Simulation summary

## CdHfCl6 [P-31c]
r2SCAN+rVV10 results
formation energy: -1.90 eV per atom

## Nb$_6$SrO$_{16}$ [Amm2]
r²SCAN results
formation energy: -2.97 eV per atom

## tetragonal NaGaTe2 [I4/mcm]
r²SCAN results
formation energy: -0.72 eV per atom

## Ir$_2$La$_4$NCl [R$\bar{3}$m], NSP calculation
r2SCAN+D4 results
formation energy: -1.18 eV per atom

## SrCu4Al6 [P-6m2]
r²SCAN results
formation energy: -0.29 eV per atom

## Ag5Se3 [P-1]
r²SCAN results
formation energy: -0.08 eV per atom

## GaIn$_{15}$Pb$_8$O$_{40}$ [Cm]
r²SCAN results
formation energy: -1.47 eV per atom

## orthorhombic Ta$_2$Bi$_2$CaO$_9$
HSEsol results
formation energy: -2.50 eV per atom

## Pt$_{15}$SiB$_{16}$ [Cm]
r²SCAN results
formation energy: -0.15 eV per atom

## Rb3(O2)2F [Immm]
r²SCAN results
formation energy: -1.39 eV per atom

## AuRb$_2$Sb [Cmcm]
r2SCAN+rVV10 results
formation energy: -0.58 eV per atom

## rutile FeF$_2$ [P4$_2$/mnm]
r²SCAN results
formation energy: -2.37 eV per atom
expt.: formation enthalpy -706 kJ/mol (298 K)

## Zn$_3$CuPd [Pnma]
r²SCAN results
formation energy: -0.30 eV per atom

## ZrBi$_8$Y$_7$Ca$_8$Se$_{32}$ [C2/m]
HSEsol results
formation energy: -1.50 eV per atom

## NaCl [P6$_3$/mmc]
r²SCAN results
formation energy: -2.04 eV per atom
expt.: NaCl (Fm-3m): formation enthalpy -411 kJ/mol, or -2.13 eV/atom (298 K, thermochemical table)

## Cu$_3$CoZr$_4$ [P4/mmm]
r²SCAN results
formation energy: -0.15 eV per atom